{"formula": "As4 Ga5 P1", "sg": "I-4, no. 82", "xc": "hybrid DFT (HSE06)", "calculated bandgap [eV]": 1.56, "experimental value": "As4 Ga5 P1 (alloy, F-43m): band gap = 1.62 eV (300 K)"}
{"formula": "ZrS2", "sg": "Fd-3m", "xc": "DFT (r2SCAN)", "remark": "without LO-TO splitting", "highest Γ-point phonon frequency [1/cm]": 330, "experimental value": "ZrS2 (1T trigonal (phase I), P-3m1): highest zone-centre phonon = 332.7 cm⁻¹ (powder, Raman scattering)"}